Calculated properties

- ordered CaSe<sub>0.25</sub>Te<sub>0.75</sub> in R3m, no. 160: HISS volume 42.1 Å^3/atom
- Cd<sub>2</sub>MgSTe<sub>2</sub> in P3m1, no. 156: LDA volume 29.8 Å^3/atom
- InNaS<sub>2</sub> in P-3m1, no. 164: PBEsol volume 20.8 Å^3/atom [experiment: InNaS2 (R-3m): volume = 20.76 Å³/atom (diffraction)]
- Al<sub>2</sub>AgLiTe<sub>4</sub> in I-4, no. 82: PBEsol total (electronic + ionic) dielectric constant 9.5
- Mg2SeTe in I-42d, -1.2% biaxial strain in the (001) plane: GLLB-SC calculated bandgap energy 4.57 eV
- CdCo<sub>2</sub>Sc in C2/m, no. 12: PET-OMat-S (machine-learned potential) volume 15.0 Å^3/atom
- chalcopyrite MgGeAs<sub>2</sub>, at 1.5 GPa: PBEsol (remark: without LO-TO splitting) top zone-centre optical mode 298 cm^-1
- ZnRu<sub>2</sub>Y<sub>2</sub> in Immm, no. 71, strained +1.2% in shear between [010] and [100]: r2SCAN (remark: without LO-TO splitting) top zone-centre optical mode 210 cm^-1
- NaICl<sub>2</sub> in R-3m, no. 166: PET-OMat-S (machine-learned potential) E<sub>form</sub> -1.00 eV/atom
- InZnAg<sub>2</sub> in R3m, no. 160: PBEsol ρ(300 K) 8.6 μΩ·cm
- cubic Laves phase Cr<sub>2</sub>Ti, biaxially strained by +3% in the (001) plane, cell otherwise fixed: r2SCAN average nearest-neighbor distance 2.581 Å, shortest Cr–neighbor distance in the first coordination shell 2.449 Å, maximum first-shell Cr–neighbour separation r<sub>max</sub> 2.485 Å
- BiTi<sub>2</sub> in I4/mmm, no. 139, +1% biaxial strain parallel to (100): AM05 calculated bandgap energy 0.00 eV